Simulation summary

| crystal | space group | system | theory | remark | calculated energy gap [eV] | measured |
|---|---|---|---|---|---|---|
| Ga3B2P3Sb2 | R3m | +1% biaxial (0001) strain at constant perpendicular cell length | HSE06 | - | 0.00 | - |
| Rh3Hg2Sb | P-3m1 | - | HSE06 | - | 0.00 | - |
| SrCa2Ga | P4/mmm | - | HSE06 | - | 0.00 | - |
| ordered Zn0.25Hg0.75S0.5Se0.5 | C2 | - | r2SCAN | doubtful: the gap is so narrow that the bands may be crossed or inverted | 0.10 | - |
| Ir3Si2 | P-3m1 | - | HSE06 | - | 0.00 | - |
| VRh3 | Pm-3m | uniaxial [001] strain of +1.2% | r2SCAN | - | 0.00 | - |
| Ba2YAg5S6 | C2/m | - | DD-r2SCANH | - | 2.38 | - |
| TaNbGe2Si2 | C2/m | - | LDA (VWN) | - | 0.00 | - |
| ordered Ge0.5Si2.5N4 | F-43m | - | GW (G0W0 from r2SCAN) | - | 5.12 | - |
| half-Heusler ScPdSb | - | +1.5% biaxial (001) strain at constant perpendicular cell length | mTASK | - | 0.40 | unstrained ScPdSb (F-43m): band gap 0.23 eV |
| CsNaPH | P3m1 | at 1 GPa | HSE06 | - | 2.02 | - |
| Sr2CuZn | Amm2 | - | HSE06 | - | 0.00 | - |
| Li2TlPBr6 | R-3 | - | LDA | - | 1.71 | - |
| K4HClBr2 | P2/m | +1.5% (001) biaxial strain | TM | - | 3.73 | - |
| tetragonal silicon disulfide | - | uniaxial [110] strain of +1.5% | PBEsol | - | 2.96 | - |
| ordered Ba0.75Ca0.25Te | Cmmm | +1% (001) biaxial strain | r2SCAN0 | - | 3.18 | - |
| La3GaO | Pm-3m | - | WC | - | 0.00 | - |
| CrMn2Ni | P4/mmm | uniaxial [100] strain of +1.5% | LDA | doubtful | 0.00 | - |
| ordered Ga0.75Al0.25As0.75Sb0.25 | R3m | +1.2% shear deformation between [0001] and [1-100] | PBEsol | - | 0.00 | - |
| ordered ZnGePSb0.5As0.5 | P1 | - | HSE06 | - | 1.22 | - |
| Ta3Nb3As3Sb2P | C2 | -0.75% (001) biaxial strain | HSE06 | - | 0.00 | - |
| K2CdSnO4 | I-4 | - | HSE06 | - | 3.15 | - |
| CsRbTe | P4/nmm | - | HSE06 | - | 2.60 | - |
| CaPt6B2 | P6/mmm | - | HSE06 | - | 0.00 | - |
| Ba2LaRuO6 | R-3 | -1% uniaxial strain along [0001] | B1WC | not the ground state | 1.88 | - |
| ordered CdSiP0.5Sb0.5As | C2 | uniaxial [010] strain of +2% | LDA | - | 0.48 | - |
| CdNi2Ga | P4/mmm | - | PBEsol | - | 0.00 | - |
| Ca2HfZrSb3P | Pm | - | r2SCAN | - | 0.00 | - |
| ordered PbS0.8Te0.2 | R-3m | +2% biaxial (11-20) strain at constant perpendicular cell length | SOGGA | - | 0.39 | - |
| KMg4Sb3 | R-3m | +1% biaxial strain in the (0001) plane | GW (G0W0 from r2SCAN) | - | 1.54 | - |
| YZrZn2 | Fm-3m | - | HSE06 | - | 0.00 | - |
| Sn3SSe3Te2 | P3m1 | using the Pt3SSe3Te2 cell parameters | LDA | doubtful: it relaxed to a cell whose proportions differ from the given one's by over 8% | 0.00 | - |